Relaxed structures from a DFT study of Mg on Mo's site in MoSe2 (P63/mmc)

They can include metastable forms and reference structures, such as a clean host or a free molecule. Learned potentials proposed many of the starting structures, and made any amorphous part.

A periodic cell (MgMo37Se76, charge -2, atomic moments summing to 1.7 μB), relaxed in r2SCAN+rVV10:
114
Lattice="-11.5687 -8.5875 0 -13.2214 5.725 0 -6.6107 0 -13.0926" pbc="T T T"
Se -16.433 -7.688 -11.496
Se -24.77 -4.788 -11.482
Se -21.469 -4.788 -11.466
Se -18.179 -4.655 -11.494
Se -26.386 -1.945 -11.501
Se -23.12 -1.917 -11.479
Se -19.842 -1.858 -11.486
Se -13.251 -1.932 -11.48
Se -9.965 -1.943 -11.487
Se -16.532 -1.84 -11.503
Se -24.819 0.934 -11.481
Se -11.614 0.928 -11.486
Se -8.346 0.901 -11.484
Se -21.505 0.97 -11.481
Se -18.194 0.985 -11.478
Se -14.878 0.955 -11.487
Se -19.845 3.837 -11.467
Se -16.496 3.791 -11.491
Se -14.93 -4.802 -11.441
Mo -14.777 -6.766 -9.819
Mg -18.169 -6.673 -9.819
Mo -26.416 -3.837 -9.82
Mo -23.128 -3.828 -9.82
Mo -13.246 -3.836 -9.819
Mo -19.865 -3.734 -9.821
Mo -16.554 -3.685 -9.82
Mo -24.775 -0.973 -9.82
Mo -11.607 -0.979 -9.82
Mo -8.336 -1.008 -9.82
Mo -21.489 -0.928 -9.82
Mo -18.182 -0.917 -9.82
Mo -14.883 -0.94 -9.82
Mo -23.177 1.89 -9.82
Mo -19.853 1.925 -9.82
Mo -16.515 1.905 -9.82
Mo -13.239 1.894 -9.82
Mo -9.988 1.871 -9.82
Mo -18.128 4.697 -9.82
Se -21.469 -4.788 -8.174
Se -14.93 -4.802 -8.198
Se -11.598 -4.791 -8.159
Se -23.12 -1.917 -8.161
Se -19.842 -1.858 -8.154
Se -13.251 -1.932 -8.159
Se -9.964 -1.943 -8.153
Se -11.613 0.929 -8.154
Se -8.345 0.902 -8.155
Se -21.504 0.97 -8.158
Se -18.193 0.985 -8.161
Se -14.878 0.955 -8.153
Se -19.844 3.837 -8.173
Se -13.201 3.8 -8.158
Se -16.433 -7.689 -8.144
Se -18.178 -4.655 -8.146
Se -26.385 -1.945 -8.139
Se -16.532 -1.84 -8.137
Se -16.496 3.792 -8.148
Se -18.177 -6.679 -4.942
Se -14.871 -6.679 -4.936
Se -11.567 -6.678 -4.927
Se -23.137 -3.815 -4.932
Se -19.834 -3.816 -4.937
Se -16.524 -3.817 -4.937
Se -13.221 -3.819 -4.932
Se -9.917 -3.817 -4.931
Se -21.486 -0.955 -4.932
Se -18.179 -0.954 -4.934
Se -14.872 -0.954 -4.932
Se -11.568 -0.955 -4.934
Se -8.262 -0.954 -4.938
Se -4.957 -0.954 -4.937
Se -19.832 1.909 -4.934
Se -16.526 1.909 -4.933
Se -13.221 1.91 -4.933
Se -9.916 1.91 -4.938
Se -14.874 4.773 -4.931
Mo -13.221 -7.632 -3.269
Mo -21.485 -4.769 -3.272
Mo -18.178 -4.769 -3.279
Mo -14.873 -4.771 -3.273
Mo -11.568 -4.769 -3.268
Mo -8.262 -4.771 -3.274
Mo -23.135 -1.908 -3.268
Mo -19.832 -1.908 -3.273
Mo -16.525 -1.909 -3.274
Mo -13.22 -1.909 -3.272
Mo -9.914 -1.907 -3.274
Mo -6.609 -1.907 -3.274
Mo -18.179 0.955 -3.273
Mo -14.873 0.956 -3.272
Mo -11.567 0.956 -3.274
Mo -8.262 0.955 -3.279
Mo -4.956 0.955 -3.277
Mo -16.526 3.818 -3.272
Mo -13.22 3.818 -3.272
Se -14.875 -6.679 -1.61
Se -11.568 -6.678 -1.605
Se -23.137 -3.816 -1.608
Se -19.831 -3.817 -1.614
Se -16.527 -3.817 -1.614
Se -13.221 -3.817 -1.608
Se -9.914 -3.815 -1.609
Se -6.612 -3.817 -1.613
Se -21.483 -0.953 -1.608
Se -18.178 -0.954 -1.614
Se -14.874 -0.954 -1.613
Se -11.567 -0.953 -1.613
Se -8.262 -0.952 -1.616
Se -4.958 -0.952 -1.613
Se -16.526 1.909 -1.613
Se -13.22 1.91 -1.612
Se -9.914 1.908 -1.616
Se -6.61 1.91 -1.619
Se -14.874 4.772 -1.608

A periodic cell (MgMo37Se76, atomic moments summing to 1.7 μB), relaxed in r2SCAN+rVV10:
114
Lattice="-11.5687 -8.5875 0 -13.2214 5.725 0 -6.6107 0 -13.0926" pbc="T T T"
Se -16.421 -7.684 -11.498
Se -24.758 -4.766 -11.484
Se -21.446 -4.779 -11.459
Se -14.9 -4.782 -11.46
Se -18.174 -4.633 -11.492
Se -26.383 -1.924 -11.488
Se -23.114 -1.905 -11.483
Se -13.237 -1.919 -11.484
Se -9.961 -1.939 -11.493
Se -19.837 -1.831 -11.489
Se -16.516 -1.838 -11.493
Se -24.802 0.946 -11.483
Se -11.616 0.941 -11.49
Se -8.36 0.9 -11.493
Se -21.49 0.981 -11.483
Se -18.184 0.991 -11.485
Se -14.868 0.966 -11.487
Se -16.478 3.793 -11.49
Se -19.831 3.855 -11.462
Mg -18.174 -6.673 -9.819
Mo -14.79 -6.721 -9.82
Mo -26.409 -3.827 -9.819
Mo -23.111 -3.813 -9.819
Mo -13.23 -3.822 -9.82
Mo -19.819 -3.705 -9.819
Mo -16.523 -3.704 -9.819
Mo -24.762 -0.956 -9.819
Mo -11.595 -0.964 -9.82
Mo -8.346 -0.999 -9.821
Mo -21.488 -0.919 -9.82
Mo -18.175 -0.906 -9.82
Mo -14.865 -0.929 -9.82
Mo -23.157 1.9 -9.82
Mo -19.837 1.934 -9.82
Mo -16.514 1.907 -9.82
Mo -13.23 1.918 -9.82
Mo -9.99 1.864 -9.82
Mo -18.098 4.73 -9.819
Se -21.446 -4.779 -8.18
Se -14.9 -4.782 -8.18
Se -11.581 -4.778 -8.156
Se -26.384 -1.924 -8.15
Se -23.113 -1.904 -8.155
Se -13.236 -1.919 -8.156
Se -19.837 -1.831 -8.15
Se -11.616 0.94 -8.15
Se -21.49 0.981 -8.156
Se -18.183 0.991 -8.155
Se -14.868 0.966 -8.153
Se -13.189 3.82 -8.155
Se -19.832 3.855 -8.178
Se -16.422 -7.684 -8.141
Se -18.173 -4.634 -8.147
Se -9.961 -1.938 -8.148
Se -16.515 -1.838 -8.147
Se -8.361 0.901 -8.147
Se -16.478 3.792 -8.149
Se -18.178 -6.679 -4.938
Se -14.871 -6.679 -4.933
Se -11.568 -6.678 -4.928
Se -23.136 -3.815 -4.932
Se -19.832 -3.815 -4.934
Se -16.525 -3.816 -4.934
Se -13.221 -3.818 -4.931
Se -9.916 -3.817 -4.93
Se -21.485 -0.954 -4.931
Se -18.178 -0.955 -4.932
Se -14.873 -0.954 -4.931
Se -11.568 -0.954 -4.931
Se -8.263 -0.955 -4.935
Se -4.957 -0.955 -4.934
Se -19.832 1.91 -4.932
Se -16.526 1.909 -4.932
Se -13.221 1.909 -4.931
Se -9.917 1.909 -4.935
Se -14.874 4.773 -4.931
Mo -13.221 -7.633 -3.269
Mo -21.485 -4.77 -3.274
Mo -18.178 -4.77 -3.276
Mo -14.873 -4.771 -3.272
Mo -11.568 -4.77 -3.269
Mo -8.262 -4.771 -3.274
Mo -23.136 -1.908 -3.27
Mo -19.832 -1.907 -3.274
Mo -16.525 -1.909 -3.273
Mo -13.221 -1.909 -3.273
Mo -9.914 -1.908 -3.273
Mo -6.61 -1.908 -3.273
Mo -18.179 0.955 -3.274
Mo -14.873 0.954 -3.272
Mo -11.568 0.956 -3.272
Mo -8.263 0.955 -3.277
Mo -4.956 0.954 -3.277
Mo -16.526 3.817 -3.273
Mo -13.22 3.818 -3.274
Se -14.876 -6.68 -1.612
Se -11.568 -6.679 -1.608
Se -23.137 -3.817 -1.612
Se -19.832 -3.816 -1.615
Se -16.526 -3.818 -1.614
Se -13.222 -3.816 -1.611
Se -9.914 -3.816 -1.612
Se -6.611 -3.818 -1.614
Se -21.483 -0.953 -1.612
Se -18.179 -0.954 -1.615
Se -14.874 -0.954 -1.614
Se -11.568 -0.954 -1.614
Se -8.262 -0.953 -1.616
Se -4.957 -0.953 -1.615
Se -16.527 1.908 -1.615
Se -13.221 1.911 -1.614
Se -9.915 1.909 -1.616
Se -6.61 1.909 -1.618
Se -14.874 4.771 -1.611

A periodic cell (MgMo37Se76, charge -1, atomic moments summing to 2.6 μB), relaxed in r2SCAN+rVV10:
114
Lattice="-11.5687 -8.5875 0 -13.2214 5.725 0 -6.6107 0 -13.0926" pbc="T T T"
Se -16.432 -7.684 -11.498
Se -24.762 -4.776 -11.482
Se -21.454 -4.781 -11.458
Se -14.9 -4.786 -11.456
Se -18.178 -4.657 -11.499
Se -26.387 -1.93 -11.494
Se -23.113 -1.907 -11.481
Se -16.522 -1.852 -11.495
Se -13.238 -1.923 -11.481
Se -9.959 -1.938 -11.492
Se -19.834 -1.845 -11.494
Se -24.802 0.941 -11.481
Se -11.611 0.934 -11.494
Se -8.349 0.904 -11.497
Se -21.49 0.978 -11.482
Se -18.181 0.984 -11.481
Se -14.869 0.958 -11.486
Se -16.479 3.791 -11.495
Se -19.832 3.851 -11.458
Mg -18.174 -6.671 -9.82
Mo -14.785 -6.728 -9.82
Mo -26.411 -3.831 -9.819
Mo -23.119 -3.815 -9.82
Mo -13.23 -3.827 -9.819
Mo -19.831 -3.712 -9.82
Mo -16.524 -3.713 -9.82
Mo -24.765 -0.965 -9.819
Mo -11.594 -0.967 -9.82
Mo -8.346 -1.003 -9.82
Mo -21.481 -0.923 -9.82
Mo -18.177 -0.917 -9.82
Mo -14.873 -0.937 -9.82
Mo -23.16 1.898 -9.819
Mo -19.836 1.926 -9.82
Mo -16.51 1.906 -9.82
Mo -13.228 1.903 -9.82
Mo -9.997 1.866 -9.82
Mo -18.093 4.722 -9.819
Se -21.453 -4.78 -8.182
Se -14.9 -4.786 -8.183
Se -11.581 -4.784 -8.158
Se -23.113 -1.907 -8.158
Se -13.238 -1.922 -8.158
Se -21.49 0.977 -8.157
Se -18.181 0.984 -8.158
Se -14.869 0.958 -8.154
Se -13.193 3.812 -8.158
Se -19.832 3.851 -8.181
Se -16.432 -7.685 -8.141
Se -18.177 -4.657 -8.14
Se -26.386 -1.93 -8.145
Se -16.521 -1.852 -8.145
Se -9.959 -1.938 -8.147
Se -19.833 -1.845 -8.146
Se -11.611 0.934 -8.146
Se -8.349 0.905 -8.142
Se -16.478 3.791 -8.144
Se -18.178 -6.679 -4.939
Se -14.872 -6.679 -4.934
Se -11.568 -6.679 -4.928
Se -23.136 -3.815 -4.932
Se -19.834 -3.816 -4.935
Se -16.525 -3.816 -4.935
Se -13.221 -3.818 -4.932
Se -9.917 -3.817 -4.931
Se -21.485 -0.955 -4.931
Se -18.179 -0.954 -4.932
Se -14.873 -0.954 -4.931
Se -11.568 -0.954 -4.932
Se -8.263 -0.955 -4.936
Se -4.958 -0.955 -4.935
Se -19.831 1.91 -4.933
Se -16.526 1.909 -4.932
Se -13.221 1.91 -4.932
Se -9.916 1.91 -4.935
Se -14.874 4.773 -4.931
Mo -13.221 -7.632 -3.269
Mo -21.485 -4.769 -3.272
Mo -18.178 -4.77 -3.277
Mo -14.873 -4.771 -3.273
Mo -11.568 -4.77 -3.269
Mo -8.262 -4.77 -3.274
Mo -23.136 -1.908 -3.269
Mo -19.831 -1.907 -3.273
Mo -16.525 -1.909 -3.273
Mo -13.22 -1.909 -3.272
Mo -9.914 -1.907 -3.273
Mo -6.61 -1.908 -3.273
Mo -18.179 0.955 -3.273
Mo -14.873 0.955 -3.272
Mo -11.568 0.956 -3.273
Mo -8.262 0.954 -3.278
Mo -4.956 0.955 -3.277
Mo -16.526 3.818 -3.273
Mo -13.22 3.818 -3.273
Se -14.875 -6.678 -1.612
Se -11.568 -6.678 -1.607
Se -23.138 -3.816 -1.61
Se -19.83 -3.817 -1.614
Se -16.526 -3.818 -1.614
Se -13.222 -3.817 -1.61
Se -9.914 -3.816 -1.611
Se -6.611 -3.817 -1.613
Se -21.483 -0.953 -1.611
Se -18.178 -0.954 -1.614
Se -14.874 -0.954 -1.614
Se -11.567 -0.953 -1.614
Se -8.262 -0.953 -1.615
Se -4.957 -0.953 -1.614
Se -16.526 1.909 -1.614
Se -13.22 1.911 -1.613
Se -9.914 1.908 -1.615
Se -6.61 1.909 -1.618
Se -14.873 4.771 -1.611

A periodic cell (MgMo37Se76, charge -4), relaxed in r2SCAN+rVV10:
114
Lattice="-11.5687 -8.5875 0 -13.2214 5.725 0 -6.6107 0 -13.0926" pbc="T T T"
Se -16.45 -7.677 -11.484
Se -24.762 -4.785 -11.476
Se -21.456 -4.785 -11.456
Se -14.906 -4.793 -11.452
Se -18.182 -4.675 -11.491
Se -26.397 -1.935 -11.493
Se -23.112 -1.912 -11.475
Se -19.834 -1.855 -11.492
Se -16.531 -1.862 -11.496
Se -13.249 -1.927 -11.476
Se -9.962 -1.934 -11.49
Se -24.811 0.935 -11.476
Se -11.608 0.928 -11.492
Se -8.341 0.908 -11.487
Se -21.496 0.98 -11.477
Se -18.182 0.985 -11.474
Se -14.874 0.953 -11.485
Se -19.834 3.849 -11.456
Se -16.485 3.796 -11.493
Mg -18.181 -6.675 -9.819
Mo -14.778 -6.718 -9.817
Mo -26.412 -3.834 -9.818
Mo -23.117 -3.823 -9.819
Mo -13.238 -3.832 -9.817
Mo -19.855 -3.718 -9.82
Mo -16.51 -3.714 -9.818
Mo -24.77 -0.979 -9.818
Mo -11.602 -0.973 -9.817
Mo -8.339 -1.024 -9.818
Mo -21.475 -0.92 -9.818
Mo -18.178 -0.921 -9.818
Mo -14.89 -0.938 -9.818
Mo -23.174 1.902 -9.817
Mo -19.839 1.93 -9.818
Mo -16.503 1.911 -9.818
Mo -13.231 1.887 -9.818
Mo -10.01 1.878 -9.819
Mo -18.106 4.704 -9.818
Se -16.45 -7.679 -8.151
Se -21.456 -4.785 -8.181
Se -14.906 -4.792 -8.182
Se -11.589 -4.79 -8.159
Se -18.181 -4.677 -8.15
Se -23.111 -1.912 -8.161
Se -13.249 -1.926 -8.159
Se -21.495 0.98 -8.159
Se -18.182 0.985 -8.162
Se -14.874 0.953 -8.151
Se -19.834 3.849 -8.181
Se -13.193 3.803 -8.16
Se -26.396 -1.935 -8.143
Se -19.833 -1.857 -8.145
Se -16.531 -1.863 -8.14
Se -9.962 -1.934 -8.145
Se -11.606 0.929 -8.144
Se -8.339 0.91 -8.148
Se -16.485 3.797 -8.142
Se -18.178 -6.679 -4.945
Se -14.872 -6.68 -4.939
Se -11.568 -6.678 -4.927
Se -23.138 -3.814 -4.933
Se -19.835 -3.816 -4.939
Se -16.525 -3.817 -4.942
Se -13.219 -3.818 -4.934
Se -9.917 -3.819 -4.93
Se -21.487 -0.955 -4.931
Se -18.181 -0.954 -4.934
Se -14.871 -0.954 -4.933
Se -11.568 -0.957 -4.936
Se -8.263 -0.954 -4.941
Se -4.957 -0.952 -4.941
Se -19.833 1.908 -4.935
Se -16.527 1.91 -4.933
Se -13.22 1.912 -4.934
Se -9.914 1.911 -4.942
Se -14.873 4.774 -4.933
Mo -13.223 -7.632 -3.267
Mo -21.486 -4.769 -3.27
Mo -18.177 -4.768 -3.28
Mo -14.874 -4.771 -3.273
Mo -11.568 -4.769 -3.265
Mo -8.263 -4.772 -3.271
Mo -23.135 -1.909 -3.265
Mo -19.834 -1.908 -3.271
Mo -16.526 -1.911 -3.275
Mo -13.22 -1.911 -3.27
Mo -9.913 -1.908 -3.272
Mo -6.609 -1.906 -3.274
Mo -18.179 0.956 -3.272
Mo -14.872 0.957 -3.272
Mo -11.567 0.955 -3.276
Mo -8.262 0.953 -3.28
Mo -4.955 0.955 -3.277
Mo -16.526 3.819 -3.273
Mo -13.22 3.818 -3.271
Se -14.876 -6.679 -1.607
Se -11.569 -6.679 -1.6
Se -23.137 -3.816 -1.602
Se -19.83 -3.818 -1.611
Se -16.527 -3.818 -1.611
Se -13.222 -3.818 -1.603
Se -9.915 -3.816 -1.604
Se -6.611 -3.815 -1.609
Se -21.484 -0.955 -1.601
Se -18.177 -0.955 -1.612
Se -14.875 -0.954 -1.612
Se -11.567 -0.953 -1.61
Se -8.261 -0.952 -1.614
Se -4.957 -0.952 -1.61
Se -16.525 1.91 -1.611
Se -13.218 1.909 -1.608
Se -9.914 1.907 -1.615
Se -6.61 1.91 -1.618
Se -14.875 4.773 -1.604

A periodic cell (MgMo17Se36, charge +1, net moment 1 μB), relaxed in HSE06 with forces of up to 0.14 eV/Å left:
54
Lattice="9.916 0 0 4.958 8.5875 0 0 0 13.0926" pbc="T T T"
Se 1.764 0.867 1.595
Se 8.234 0.926 1.603
Se 4.989 0.952 1.626
Se 9.898 3.976 1.603
Se 4.971 6.67 1.636
Se 8.291 6.709 1.569
Se 11.576 6.712 1.617
Se 3.268 3.795 1.66
Se 6.638 3.817 1.651
Mo 3.354 1.837 3.272
Mo 6.589 1.881 3.281
Mg 9.958 1.941 3.269
Mo 4.956 4.752 3.274
Mo 8.245 4.907 3.277
Mo 11.539 4.857 3.273
Mo 6.679 7.54 3.27
Mo 9.923 7.642 3.273
Mo 13.205 7.605 3.268
Se 1.754 0.868 4.944
Se 4.98 0.95 4.924
Se 8.234 0.932 4.941
Se 3.266 3.796 4.887
Se 6.638 3.821 4.902
Se 9.902 3.981 4.947
Se 4.969 6.672 4.905
Se 11.581 6.716 4.927
Se 8.29 6.712 4.977
Se 3.319 1.913 8.184
Se 6.623 1.913 8.183
Se 9.93 1.915 8.183
Se 4.969 4.776 8.185
Se 8.275 4.778 8.183
Se 11.581 4.777 8.182
Se 6.622 7.639 8.186
Se 9.929 7.643 8.186
Se 13.236 7.641 8.184
Mo 1.67 0.965 9.82
Mo 4.976 0.968 9.819
Mo 8.281 0.966 9.818
Mo 3.32 3.826 9.819
Mo 6.628 3.827 9.817
Mo 9.933 3.83 9.817
Mo 4.974 6.69 9.82
Mo 8.279 6.69 9.818
Mo 11.587 6.691 9.817
Se 3.317 1.915 11.455
Se 6.625 1.916 11.454
Se 9.929 1.918 11.453
Se 4.968 4.776 11.452
Se 8.275 4.779 11.451
Se 11.58 4.78 11.452
Se 6.623 7.64 11.453
Se 9.93 7.641 11.451
Se 13.232 7.641 11.453

A periodic cell (MgMo17Se36, net moment 2 μB), relaxed in HSE06 with forces of up to 0.13 eV/Å left:
54
Lattice="9.916 0 0 4.958 8.5875 0 0 0 13.0926" pbc="T T T"
Se 1.745 0.882 1.602
Se 4.974 0.946 1.622
Se 8.205 0.916 1.594
Se 6.616 3.811 1.643
Se 9.904 3.942 1.608
Se 4.956 6.686 1.641
Se 8.281 6.693 1.598
Se 11.564 6.704 1.611
Se 3.276 3.803 1.655
Mo 3.351 1.852 3.269
Mo 6.568 1.893 3.271
Mg 9.927 1.914 3.271
Mo 4.947 4.765 3.27
Mo 8.255 4.847 3.271
Mo 11.537 4.851 3.27
Mo 6.67 7.581 3.269
Mo 9.923 7.637 3.269
Mo 13.181 7.598 3.268
Se 1.745 0.881 4.936
Se 4.972 0.945 4.918
Se 8.204 0.916 4.946
Se 3.276 3.802 4.884
Se 6.616 3.812 4.898
Se 9.906 3.943 4.934
Se 4.956 6.687 4.896
Se 8.281 6.692 4.941
Se 11.565 6.705 4.927
Se 3.306 1.908 8.18
Se 6.611 1.908 8.18
Se 9.917 1.908 8.18
Se 4.957 4.77 8.181
Se 8.263 4.771 8.18
Se 11.569 4.771 8.179
Se 6.61 7.633 8.181
Se 9.917 7.635 8.182
Se 13.222 7.634 8.18
Mo 1.658 0.958 9.817
Mo 4.963 0.96 9.816
Mo 8.268 0.958 9.816
Mo 3.308 3.82 9.816
Mo 6.615 3.82 9.815
Mo 9.92 3.822 9.815
Mo 4.962 6.683 9.817
Mo 8.266 6.683 9.816
Mo 11.575 6.683 9.816
Se 3.305 1.908 11.453
Se 6.611 1.909 11.453
Se 9.916 1.909 11.452
Se 4.957 4.77 11.451
Se 8.263 4.771 11.451
Se 11.568 4.772 11.452
Se 6.611 7.633 11.452
Se 9.917 7.634 11.45
Se 13.221 7.634 11.452

A periodic cell (MgMo17Se36, charge -1, net moment 3 μB), relaxed in HSE06:
54
Lattice="9.916 0 0 4.958 8.5875 0 0 0 13.0926" pbc="T T T"
Se 1.732 0.895 1.6
Se 4.965 0.941 1.611
Se 8.206 0.919 1.607
Se 9.905 3.926 1.598
Se 8.282 6.694 1.604
Se 11.559 6.697 1.609
Se 3.282 3.805 1.657
Se 6.624 3.812 1.653
Se 4.959 6.692 1.654
Mo 3.362 1.861 3.269
Mo 6.551 1.874 3.27
Mg 9.933 1.925 3.271
Mo 4.951 4.765 3.27
Mo 8.263 4.85 3.269
Mo 11.555 4.847 3.27
Mo 6.677 7.593 3.27
Mo 9.919 7.637 3.269
Mo 13.161 7.598 3.27
Se 1.733 0.893 4.94
Se 4.966 0.94 4.928
Se 8.205 0.919 4.933
Se 3.282 3.804 4.883
Se 6.624 3.812 4.886
Se 9.906 3.925 4.941
Se 4.959 6.692 4.886
Se 8.283 6.692 4.935
Se 11.559 6.696 4.93
Se 3.305 1.908 8.179
Se 6.611 1.908 8.178
Se 9.917 1.909 8.178
Se 4.957 4.771 8.179
Se 8.263 4.771 8.179
Se 11.568 4.771 8.178
Se 6.61 7.633 8.179
Se 9.916 7.634 8.181
Se 13.222 7.635 8.178
Mo 1.657 0.957 9.816
Mo 4.962 0.96 9.816
Mo 8.267 0.958 9.816
Mo 3.308 3.82 9.816
Mo 6.614 3.819 9.816
Mo 9.92 3.822 9.816
Mo 4.961 6.683 9.817
Mo 8.265 6.682 9.816
Mo 11.575 6.682 9.816
Se 3.305 1.908 11.454
Se 6.613 1.908 11.454
Se 9.917 1.909 11.454
Se 4.958 4.77 11.453
Se 8.263 4.77 11.453
Se 11.569 4.771 11.453
Se 6.61 7.633 11.454
Se 9.917 7.633 11.451
Se 13.221 7.634 11.454

A periodic cell (MgMo17Se36, charge -2, net moment 2 μB), relaxed in HSE06:
54
Lattice="9.916 0 0 4.958 8.5875 0 0 0 13.0926" pbc="T T T"
Se 1.742 0.894 1.607
Se 4.974 0.937 1.595
Se 8.21 0.924 1.624
Se 9.909 3.935 1.604
Se 8.281 6.695 1.595
Se 11.561 6.71 1.599
Se 3.265 3.795 1.674
Se 6.619 3.81 1.654
Se 4.955 6.686 1.651
Mo 3.388 1.829 3.27
Mo 6.545 1.881 3.269
Mg 9.946 1.933 3.271
Mo 4.952 4.766 3.269
Mo 8.239 4.867 3.269
Mo 11.54 4.886 3.269
Mo 6.672 7.563 3.27
Mo 9.919 7.64 3.269
Mo 13.173 7.588 3.27
Se 1.744 0.893 4.933
Se 4.976 0.936 4.944
Se 8.21 0.921 4.916
Se 3.264 3.795 4.864
Se 6.62 3.81 4.884
Se 9.909 3.933 4.935
Se 4.955 6.685 4.889
Se 8.282 6.694 4.944
Se 11.56 6.708 4.94
Se 3.305 1.908 8.176
Se 6.612 1.908 8.177
Se 9.917 1.909 8.176
Se 4.956 4.77 8.178
Se 8.263 4.77 8.177
Se 11.568 4.77 8.176
Se 6.609 7.633 8.177
Se 9.916 7.636 8.18
Se 13.222 7.636 8.175
Mo 1.657 0.956 9.816
Mo 4.962 0.961 9.817
Mo 8.267 0.958 9.816
Mo 3.307 3.819 9.816
Mo 6.614 3.819 9.816
Mo 9.919 3.822 9.817
Mo 4.961 6.683 9.816
Mo 8.264 6.681 9.816
Mo 11.575 6.682 9.815
Se 3.304 1.907 11.457
Se 6.614 1.907 11.457
Se 9.917 1.909 11.456
Se 4.957 4.769 11.455
Se 8.262 4.77 11.455
Se 11.569 4.771 11.456
Se 6.61 7.634 11.456
Se 9.918 7.632 11.452
Se 13.222 7.635 11.456

A periodic cell (MgMo17Se36, charge -3, net moment 1 μB), relaxed in HSE06:
54
Lattice="9.916 0 0 4.958 8.5875 0 0 0 13.0926" pbc="T T T"
Se 1.747 0.899 1.613
Se 4.975 0.942 1.605
Se 8.213 0.915 1.628
Se 6.623 3.82 1.648
Se 9.919 3.895 1.604
Se 8.307 6.676 1.601
Se 11.558 6.678 1.596
Se 3.302 3.813 1.657
Se 4.973 6.719 1.672
Mo 3.394 1.882 3.273
Mo 6.546 1.899 3.27
Mg 9.953 1.927 3.275
Mo 4.963 4.779 3.271
Mo 8.246 4.838 3.27
Mo 11.581 4.847 3.271
Mo 6.73 7.584 3.273
Mo 9.927 7.619 3.271
Mo 13.132 7.587 3.273
Se 1.752 0.896 4.934
Se 4.978 0.941 4.938
Se 8.214 0.913 4.915
Se 3.302 3.814 4.886
Se 6.624 3.82 4.891
Se 9.918 3.892 4.938
Se 4.973 6.717 4.874
Se 8.308 6.673 4.942
Se 11.557 6.676 4.947
Se 3.305 1.909 8.172
Se 6.612 1.907 8.173
Se 9.916 1.91 8.172
Se 4.957 4.773 8.174
Se 8.264 4.77 8.173
Se 11.567 4.77 8.172
Se 6.609 7.634 8.172
Se 9.916 7.636 8.177
Se 13.221 7.637 8.171
Mo 1.659 0.957 9.814
Mo 4.962 0.962 9.817
Mo 8.267 0.958 9.815
Mo 3.307 3.82 9.816
Mo 6.614 3.819 9.815
Mo 9.919 3.823 9.816
Mo 4.961 6.685 9.816
Mo 8.264 6.681 9.815
Mo 11.575 6.681 9.815
Se 3.303 1.907 11.459
Se 6.614 1.907 11.46
Se 9.917 1.908 11.457
Se 4.958 4.771 11.457
Se 8.262 4.77 11.458
Se 11.568 4.77 11.459
Se 6.611 7.635 11.458
Se 9.917 7.632 11.454
Se 13.221 7.636 11.459

A periodic cell (MgMo17Se36, charge -4), relaxed in HSE06:
54
Lattice="9.916 0 0 4.958 8.5875 0 0 0 13.0926" pbc="T T T"
Se 1.715 0.908 1.604
Se 4.966 0.939 1.58
Se 8.204 0.919 1.602
Se 6.617 3.815 1.639
Se 9.911 3.908 1.597
Se 4.961 6.682 1.646
Se 8.276 6.691 1.613
Se 11.562 6.699 1.587
Se 3.281 3.801 1.652
Mo 3.385 1.857 3.261
Mo 6.523 1.887 3.256
Mg 9.922 1.913 3.259
Mo 4.952 4.764 3.26
Mo 8.252 4.836 3.257
Mo 11.562 4.86 3.258
Mo 6.657 7.584 3.263
Mo 9.923 7.639 3.26
Mo 13.167 7.565 3.264
Se 1.722 0.905 4.921
Se 4.97 0.939 4.939
Se 8.207 0.917 4.916
Se 3.28 3.803 4.868
Se 6.62 3.814 4.872
Se 9.909 3.897 4.915
Se 4.96 6.678 4.883
Se 8.278 6.687 4.907
Se 11.561 6.695 4.934
Se 3.306 1.907 8.158
Se 6.614 1.904 8.158
Se 9.918 1.911 8.16
Se 4.959 4.772 8.156
Se 8.263 4.769 8.159
Se 11.568 4.77 8.159
Se 6.608 7.63 8.157
Se 9.917 7.635 8.162
Se 13.223 7.638 8.154
Mo 1.66 0.952 9.802
Mo 4.963 0.961 9.805
Mo 8.268 0.957 9.804
Mo 3.31 3.819 9.804
Mo 6.613 3.816 9.803
Mo 9.918 3.826 9.806
Mo 4.959 6.682 9.804
Mo 8.261 6.679 9.804
Mo 11.577 6.681 9.802
Se 3.304 1.906 11.45
Se 9.92 1.908 11.448
Se 8.258 4.769 11.449
Se 11.57 4.771 11.449
Se 6.609 7.633 11.45
Se 9.918 7.633 11.445
Se 13.221 7.637 11.45
Se 6.616 1.905 11.454
Se 4.96 4.77 11.451

A periodic cell (MgMo17Se36, charge +2), relaxed in HSE06:
54
Lattice="9.916 0 0 4.958 8.5875 0 0 0 13.0926" pbc="T T T"
Se 1.764 0.862 1.589
Se 4.991 0.948 1.624
Se 8.225 0.915 1.601
Se 9.883 3.955 1.603
Se 4.968 6.674 1.63
Se 8.287 6.693 1.568
Se 11.556 6.691 1.609
Se 3.266 3.791 1.656
Se 6.62 3.807 1.652
Mo 13.184 7.607 3.24
Mo 3.346 1.838 3.263
Mo 6.575 1.883 3.302
Mg 9.949 1.935 3.273
Mo 4.946 4.759 3.27
Mo 11.531 4.849 3.275
Mo 8.224 4.887 3.277
Mo 6.684 7.54 3.264
Mo 9.915 7.636 3.27
Se 1.742 0.861 4.939
Se 4.956 0.944 4.927
Se 8.212 0.933 4.941
Se 3.26 3.798 4.883
Se 6.618 3.826 4.91
Se 4.953 6.684 4.89
Se 11.577 6.716 4.921
Se 9.896 3.976 4.952
Se 8.283 6.702 4.973
Se 3.308 1.905 8.186
Se 6.611 1.901 8.183
Se 9.917 1.906 8.184
Se 4.956 4.77 8.187
Se 8.264 4.77 8.183
Se 11.566 4.769 8.182
Se 6.609 7.63 8.186
Se 9.915 7.634 8.187
Se 13.224 7.634 8.184
Mo 1.658 0.958 9.817
Mo 4.965 0.96 9.819
Mo 8.268 0.958 9.815
Mo 3.307 3.819 9.815
Mo 6.617 3.819 9.811
Mo 9.921 3.823 9.813
Mo 4.962 6.686 9.82
Mo 8.265 6.682 9.815
Mo 11.575 6.685 9.813
Se 3.302 1.907 11.45
Se 6.614 1.91 11.447
Se 9.914 1.91 11.446
Se 4.956 4.769 11.444
Se 8.259 4.771 11.444
Se 11.568 4.774 11.445
Se 6.611 7.635 11.448
Se 9.916 7.631 11.444
Se 13.216 7.637 11.448
